[mBJ] tetragonal yttrium scandium indium nitride YSc₂InN₄ [P4/mmm], +1% biaxial strain in the (001) plane: calculated bandgap = 1.27 eV
[DFT-LDA] orthorhombic Zr₃Mo intermetallic [Immm]: calculated bandgap = 0.00 eV
[DFT-LDA] tetragonal Y₂O₂BrI [P4mm], +6.75% shear strain between [110] and [001]: calculated bandgap = 3.39 eV
[PBEsol+D3(BJ)] Ge4SF6 [R3], at 4.5 GPa: calculated bandgap = 2.55 eV
[DFT (PBEsol)] rhombohedral indium aluminum nitride In₂Al₃N₅ [R-3m], at 7.5 GPa: calculated bandgap = 2.45 eV
[rVV10] monoclinic platinum palladium sulfide PtPdS₄ [P2₁/c], on the lattice of PtPdSe4: calculated bandgap = 0.00 eV
[HSEsol] Hf2Si [I4/mcm], +2.4% biaxial strain in the (001) plane, other dimensions held: calculated bandgap = 0.00 eV
[sX-LDA] tetragonal KSbTe₂ [P4mm]: calculated bandgap = 0.29 eV
[HSE06 hybrid DFT] Cs2AlVTe4 [C2]: calculated bandgap = 1.98 eV
[DFT-LDA] Rb2AuInBr4 [P2/m]: calculated bandgap = 2.30 eV
[CAM-B3LYP] rhombohedral copper lutetium sulfide CuLuS₂ [R-3m]: calculated bandgap = 5.14 eV
[HISS] trigonal tantalum zirconium tungsten carbide Ta₂ZrWC₂ [P3m1]: calculated bandgap = 0.00 eV
[vdW-DF] cubic ScTiMo₄ intermetallic [F-43m]: calculated bandgap = 0.00 eV
[r2SCAN meta-GGA] rhombohedral RbLi₂SbBr₆ [R-3], +0.8% biaxial strain in the (0001) plane: calculated bandgap = 3.24 eV
[HSE06 hybrid DFT] tetragonal Lu₂NbPO₈ [P-42m]: calculated bandgap = 5.02 eV
[r2SCAN+SOC] monoclinic HfO₂ [P2₁/c], +4.5% shear strain between [100] and [010]: calculated bandgap = 4.59 eV; vs expt.: unstrained HfO2 (P21/c): band gap 5.9 eV